| formula | space group | system | theory | remark | result | experimental value |
|---|---|---|---|---|---|---|
| potassium gold phosphide KAu2P | I-42d, #122 | - | r2SCAN meta-GGA | - | volume 30.6 Å³ per atom | - |
| bismuth orthotantalate | I4_1/amd, #141 | - | HSE06 hybrid DFT | doubtful: it includes the strain energy of another functional's geometry | formation energy -2.13 eV per atom | - |
| CsCl-type lanthanum monoantimonide | Pm-3m, #221 | - | rev-vdW-DF2 | - | density of states within about 0.2 eV of the Fermi level 0.796 states/eV per atom; mean Fermi velocity 3.484 10⁵ m/s | - |
| rhombohedral BaBiO3 | R-3 | -3% uniaxial strain along [0001], other dimensions held | HSE06 hybrid DFT | - | computed band gap 1.07 eV | - |
| Pd6CuAuIn2 | P-1 | -1.6% biaxial strain in the (001) plane | HSE06 hybrid DFT | - | computed band gap 0.00 eV | - |
| Mn4Co3Pt | P4/mmm | - | DFT-LDA | - | computed band gap 0.00 eV | - |
| barium bismuth selenide Ba3Bi2Se7 | I4/mmm, #139 | - | MACE-MPA-0 (machine-learned potential) | - | volume 34.4 Å³ per atom | - |
| Nb-Mo-Co compound Nb2MoCo | P4/mmm, #123 | - | DFT-LDA | - | magnetic moment 0.00 μB per atom | - |
| CZGeS | Pmn2_1, #31 | under an applied pressure of 12 GPa | HSE06 hybrid DFT | - | computed smallest direct gap 2.414 eV; median energy of the optical transitions 7.306 eV | Cu2ZnGeS4 (Pmn21) at ambient pressure: smallest direct gap 2.38 eV (300 K, electrolyte electroreflectance) |
| GePb5C5Sn | Pmm2, #25 | - | DFT-LDA | - | density of states within about 0.4 eV of the Fermi level 0.174 states/eV per atom | - |
| HfBaAs2O8 | P-3m1, #164 | keeping the BaHfV2O8 lattice | HSE06 hybrid DFT | - | computed band gap 5.29 eV | - |
| 9R-zinc monosulfide | R3m, #160 | - | TASK | - | hole mass (harmonic mean over directions) 0.494 m_e | ZnS (phase not stated): hole mass 0.58 m_e (300 K, zincblende and wurtzite not distinguished) |